Calculated properties

HfTiN$_2$(100) surface [P4/nmm], 6.3 Å film
functional: rev-vdW-DF2
work function: 3.74 eV

TaSnSe4 [P2/m], sheet, 2 layers
functional: r²SCAN+rVV10
work function: 5.43 eV

Li$_3$In(110) surface [Fm-3m], 4.7 Å film
functional: PBE
work function: 3.13 eV

ZrTi2N3 [Immm], (010) surface, 6.6 Å film
functional: PBE
work function: 2.67 eV

Ag(0001) surface [R-3m], 7.0 Å film
functional: PBE+D3
work function: 4.58 eV
experiment: Ag (Fm-3m): work function 4.26 eV (flagged relatively uncertain, photoemission)

NbMoN$_2$(11-20) surface [P-6m2], 8.7 Å film
functional: r2SCAN
work function: 4.23 eV

Ta$_2$NbN$_3$(010) surface [Amm2], 5.9 Å film
functional: PBEsol
work function: 4.30 eV

TaSTe [R3m], nanosheet, 1 layer
functional: LDA
remark: doubtful
work function: 5.14 eV

FeCoNi [P3m1], (11-20) surface, 3.7 Å film
functional: PBEsol
work function: 4.47 eV

orthorhombic PdSe$_2$(100) surface, 6.3 Å film
functional: PBEsol
work function: 5.26 eV
experiment: PdSe2 (puckered pentagonal layered, Pbca): work function 4.88 eV (film, 20 layers, Kelvin probe force microscopy)

Au$_2$Cu(0001) surface [P-3m1], 6.6 Å film
functional: WC
work function: 4.91 eV

Y$_2$C, thin film exposing the (11-20) face, about 7 Å thick, with La for the outermost Y
functional: HSE06
work function: 2.33 eV

Pd$_2$Ni$_3$(001) surface [C2/m], 5.5 Å film
functional: PBE
work function: 4.74 eV

WC-type NbN(11-20) surface, 10.3 Å film
functional: revPBE
work function: 3.51 eV
experiment: NbN (phase not stated): work function 3.92 eV

GeBiSbTe4 [R3m, #160], 2D sheet, 2-layer-thick film
functional: rev-vdW-DF2
remark: doubtful
work function: 5.37 eV

marcasite-type RuSb$_2$(010) surface, 10.0 Å film
functional: PBEsol
work function: 4.68 eV

Cu$_2$Al$_3$(0001) surface [P-3m1], 15.2 Å film
functional: revPBE
work function: 4.21 eV

InGa$_4$(100) surface [P4/nbm], 11.4 Å film
functional: PBEsol
work function: 4.05 eV

HfTi$_3$(100) surface [Imm2], 9.0 Å film
functional: r2SCAN
work function: 3.27 eV

graphite (C) [P63/mmc], sheet, 4 layers
functional: r2SCAN
remark: doubtful
work function: 4.37 eV
experiment: C (graphene monolayer, P63/mmc): work function 4.4 eV (monolayer, UPS)

CrB-type NbB(001) surface, 9.5 Å film
functional: r2SCAN
work function: 3.38 eV
experiment: NbB (Cmcm): work function 3.61 eV (298 K)

Ta, thin film exposing the (111) face, about 10 Å thick
functional: LDA
work function: 3.60 eV

tetragonal BaNi$_2$As$_2$(101) surface, 7.7 Å film
functional: PBE
work function: 4.00 eV

ScCu2N2I [P-6m2], (11-20) surface, 9.7 Å film
functional: r2SCAN
work function: 4.55 eV